AlSb3S2Se4 [Cm, monoclinic] | DD-r²SCANH+SOC | theoretical smallest direct gap: 2.307 eV
Ta2Nb4C3 [P3m1] | SevenNet-0 (machine-learned potential) | bulk modulus: 227 GPa
CaZr2Ni2 [I4/mmm, tetragonal] | HSE06 | bulk modulus: 87 GPa
wurtzite CdS [P63mc], -0.5% uniaxial strain along [1-100] | r²SCAN | mean transverse strain: 0.183 %
CaWO4 (calcium tungstate) [P2/c, monoclinic] | r²SCAN | volume: 12.9 Å³ per atom [lab value: CaWO4 (I41/a): volume = 13.02 Å³/atom (298 K, diffraction)]
chalcopyrite ZnGeSb2 [I-42d], +3% biaxial strain in the (001) plane | r²SCAN | lowest optical phonon at the zone centre (negative if imaginary): 56.28 cm⁻¹
AgCu2 [Immm, orthorhombic] | PBEsol | theoretical band gap: 0.00 eV
AlSn3C3N [Pm, monoclinic] | AK13 | theoretical band gap: 1.54 eV
CsNaSn2O3 [C2, monoclinic] | MACE-MPA-0 (machine-learned potential) | lowest optical phonon at the zone centre (negative if imaginary): 12.23 cm⁻¹
Cs2AuAs [Cmcm] | PBEsol | bulk modulus: 18 GPa
orthorhombic cadmium diphosphide, (001) in-plane biaxial strain of -2.4% | r²SCAN | volume: 22.8 Å³ per atom [lab value: unstrained CdP2 (Pna21): volume = 23.07 Å³/atom (diffraction)]
YTiRu2 [P4/mmm, tetragonal] | HSE12s | density of states within about 0.2 eV of the Fermi level: 0.361 states/eV per atom | mean Fermi velocity: 7.129 10⁵ m/s